Calculated properties

| compound | symmetry | system | observed | functional | remark | result |
|---|---|---|---|---|---|---|
| B4AlNAs4 | R3m | - | - | PBEsol | - | B_0 144 GPa |
| WNi2Cu | Fm-3m | - | - | EAM (force field) | - | frequency of the lowest Γ-point optical mode (negative values denote imaginary frequencies) 177.8 1/cm |
| SrAg2Si2 | I4/mmm | at 4 GPa | SrAg2Si2 (I4/mmm) at ambient pressure: volume = 20.11 Å³/atom (diffraction) | MACE-MPA-0 (machine-learned potential) | - | atomic volume 19.8 Å3/atom |
| MgZn3O4 | P3m1 | - | Mg0.25Zn0.75O (alloy, wurtzite, P63mc): band gap = 3.8 eV (film, 300 K, optical absorption) | PBEsol+D3 | - | calculated band gap 1.31 eV |
| InGaSbAs | P3m1 | - | - | PET-MAD-S 1.6 (machine-learned potential) | - | G_VRH 28.75 GPa; Young's modulus E in the Hill approximation 72.95 GPa; C11 94.18 GPa; C12 36.97 GPa; C13 24.81 GPa; C33 111.7 GPa |
| TaNbN2 | P3m1 | - | - | PBEsol | - | a 2.952 Å; unit-cell parameter c 16.61 Å; mass per unit volume 12.00 g/cm3; mean NN distance 2.192 Å; shortest center-to-vertex distance in the Ta coordination polyhedron 2.188 Å; longest Ta–X distance (X = first-shell neighbor) 2.201 Å |
| CaZrCo4Si4 | C2/m | -2.25% uniaxial strain along [010] | - | PBEsol | - | a 10.39 Å; unit-cell parameter b 3.701 Å; unit-cell parameter c 7.605 Å; mass per unit volume 5.843 g/cm3; mean NN distance 2.349 Å; shortest center-to-vertex distance in the Zr coordination polyhedron 2.879 Å |
| PbBPF10 | P-62m | - | - | PET-MAD-S 1.6 (machine-learned potential) | - | atomic volume 13.6 Å3/atom |
| beta-Mn2V2O7 | C2/m | - | - | PBEsol | - | magnetic moment 0.91 μ_B/atom |
| Sn3Si4C3Ge4 | R3m | at 4 GPa | - | r2SCAN+rVV10 | - | volume change -5.292 % |
| CuAu-type CuInSe2 | - | at 1.5 GPa | CuInSe2 (chalcopyrite, I-42d) at ambient pressure: band gap = 1.02 eV (300 K) | HSEsol | - | calculated band gap 0.65 eV |
| W2S3Se | - | nanosheet, +0.75% biaxial strain in its plane | - | PET-OMat-S (machine-learned potential) | - | energy relative to the unstrained structure 1.638 meV per atom; mean in-plane 2D stress (positive = tensile) 1.156 N/m |
| Bi2Te3 | - | sheet | - | LDA | - | EA 4.57 eV |
| TiMoS4 | P-6m2 | +0.75% shear strain between [11-20] and [1-100] | - | r2SCAN+D3(BJ) | - | energy relative to the unstrained structure 0.211 meV per atom; shear stress 0.494 GPa |
| BiVTe4 | P-6m2 | - | - | PET-OMat-S (machine-learned potential) | doubtful: it includes the strain energy of another functional's geometry | ΔH_f -0.04 eV atom⁻¹ |
| HfRhGe | P-62m | -2% biaxial strain in the (0001) plane | - | r2SCAN | doubtful | energy relative to the unstrained structure 11.08 meV per atom |
| Rh3Co7 | P3m1 | - | - | LDA | - | magnetic moment 1.19 μ_B/atom |
| InGaPAs | Pmm2 | - | - | PET-OMat-S (machine-learned potential) | - | G_VRH 33.53 GPa; Young's modulus E in the Hill approximation 84.58 GPa; Poisson's ratio from the Hill-averaged bulk and shear moduli 0.261; calculated Vickers hardness (empirical relation) 5.063 GPa; aggregate compressional wave velocity V_P 4.644 km/s; isotropic aggregate V_S 2.640 km/s |
| HoFe4Si2 | Pmn2_1 | - | - | PBE | - | atomic volume 13.4 Å3/atom |
| Ta3SiGe4 | P-43m | - | - | PET-MAD-S 1.6 (machine-learned potential) | - | B_0 81 GPa |
| Sb2S3 | - | nanosheet, +0.8% biaxial strain in its plane | - | revPBE+D3(BJ) | doubtful | hole conductivity effective mass (directional harmonic mean) 0.450 mₑ |
| Sr2N | R-3m | - | - | PBE | - | DOS within ~0.2 eV of E_F 0.331 states/eV per atom; average electron speed at the Fermi level 4.581 10⁵ m/s |
| BiNiO3 | R3c | - | - | PET-OMAD-S (machine-learned potential) | without LO-TO splitting | maximum zone-center phonon frequency (no LO-TO splitting) 544 1/cm |
| Au2Ag2SnSb | Pmm2 | - | - | PBEsol | - | ΔH_f 0.01 eV atom⁻¹ |
| Mn2SSe | C2/m | +0.8% uniaxial strain along [001] | - | PBEsol | - | a 6.280 Å; unit-cell parameter b 3.652 Å; unit-cell parameter c 6.393 Å; mass per unit volume 5.320 g/cm3; mean NN distance 2.542 Å; shortest center-to-vertex distance in the S coordination polyhedron 2.510 Å |
| BiRuFe2O6 | R3 | at 2.5 GPa | - | r2SCAN | not the ground state | magnetic moment 0.70 μ_B/atom |
| fluorite-type SiO2 | Fm-3m | - | SiO2 (phase not stated): formation enthalpy = -910.7 kJ/mol (298 K) | PBE | doubtful: it includes the strain energy of another functional's geometry | ΔH_f -1.46 eV atom⁻¹ |
| B2 RhAl | - | - | - | LDA | - | C44 119.2 GPa; Poisson's ratio from the Hill-averaged bulk and shear moduli 0.305; aggregate compressional wave velocity V_P 6.521 km/s; isotropic aggregate V_S 3.452 km/s; Θ_D (elastic) 489.5 K |
| MnFe2 | P-3m1 | -1.5% biaxial strain in the (0001) plane | - | PBE | - | out-of-plane strain normal to (0001) 1.091 % |
| SnSi4C2Ge3 | Cm | - | - | SevenNet-l3i5 (machine-learned potential) | - | ΔH_f 0.18 eV atom⁻¹ |
| MnFeCo | I4mm | - | - | MACE-MPA-0 (machine-learned potential) | - | ΔH_f 0.02 eV atom⁻¹ |
| PtGe | P2_13 | - | PtGe (Pnma): volume = 16.14 Å³/atom (diffraction) | PET-OMat-S (machine-learned potential) | - | atomic volume 16.9 Å3/atom |